ReO3-type tungsten trioxide by GW (G0W0 from PBE) => theoretical minimum direct band gap 2.329 eV [experiment: WO3 (P21/c): smallest direct gap = 3.5 eV (direct optical gap, photoelectrochemical)]
cubic perovskite lanthanum chromite by DFT (PBE) (remark: not the ground state) => largest on-site spin moment 2.816 Bohr magnetons [experiment: LaCrO3 (Pnma): ordered moment = 2.49 μB (powder, for Cr, neutron diffraction)]
VMoN2 in P-3m1 by DFT (PBEsol) => N(E) within ~0.2 eV of E$_F$ 0.469 states/eV per atom, mean magnitude of the group velocity on the Fermi surface 4.967 10⁵ m/s
MnCl$_2$ (manganese(II) chloride), 2D sheet by LDA+U => largest on-site spin moment 4.426 Bohr magnetons